First-principles data

- rhombohedral GaInAs2 (space group R-3m, No. 166): HSE06 (remark: without LO-TO splitting) top zone-centre optical mode 153 1/cm
- monteponite (CdO): AM05 (remark: without LO-TO splitting) top zone-centre optical mode 251 1/cm; vs experimental value: highest zone-centre phonon 262 cm⁻¹ (rocksalt, infrared measurements)
- rhombohedral Pb5S2Se2Te (space group R3m, No. 160), ε_[0001] = +2%, uniaxial: MACE-MPA-0 (machine-learned potential) (remark: without LO-TO splitting) top zone-centre optical mode 236 1/cm
- InGa4Al2As7 (space group R3m): PET-OMat-S (machine-learned potential) (remark: without LO-TO splitting) top zone-centre optical mode 359 1/cm
- cubic WN2 (space group Fd-3m, No. 227), biaxially strained by +3.6% in the (001) plane: PBEsol (remark: without LO-TO splitting) top zone-centre optical mode 1194 1/cm
- trigonal ZrMo2O8 (space group P-3m1, No. 164): r²SCAN+D3(BJ) (remark: without LO-TO splitting) top zone-centre optical mode 1020 1/cm
- rhombohedral CrB2 (space group R-3m, No. 166): r2SCAN (remark: without LO-TO splitting) top zone-centre optical mode 1050 1/cm
- orthorhombic CoBiS (space group Pmn21, No. 31): PBEsol (remark: without LO-TO splitting) top zone-centre optical mode 345 1/cm
- trigonal Ga3NAs2 (space group P3m1, No. 156), biaxially strained by +1.2% in the (10-10) plane: MACE-MPA-0 (machine-learned potential) (remark: without LO-TO splitting) top zone-centre optical mode 505 1/cm
- monoclinic BeZnCd4Se6 (space group Cm, No. 8): PBEsol (remark: without LO-TO splitting) top zone-centre optical mode 454 1/cm
- rhombohedral Mo2TiTe6 (space group R-3, No. 148): rVV10 (remark: without LO-TO splitting) top zone-centre optical mode 276 1/cm
- orthorhombic Cs2H2FCl3 (space group Fmm2, No. 42): HSE06 (remark: without LO-TO splitting) top zone-centre optical mode 2993 1/cm
- orthorhombic La2Cd4Zn2GaSn (space group C222, No. 21), lattice fixed to that of La2Au4Zn2GaSn: PET-MAD-S 1.6 (machine-learned potential) (remark: doubtful: it relaxed to a cell whose proportions differ from the given one's by over 8%; without LO-TO splitting) top zone-centre optical mode 219 1/cm
- tetragonal ZrIr2Pt (space group P4/mmm, No. 123): HSE06 (remark: without LO-TO splitting) top zone-centre optical mode 207 1/cm
- hexagonal Ti2VC (space group P63/mmc, No. 194): PET-OMat-S (machine-learned potential) (remark: without LO-TO splitting) top zone-centre optical mode 628 1/cm
- rhombohedral Sn2GeSi2 (space group R-3m, No. 166), biaxially strained by -0.8% in the (0001) plane: PET-MAD-S 1.6 (machine-learned potential) (remark: without LO-TO splitting) top zone-centre optical mode 425 1/cm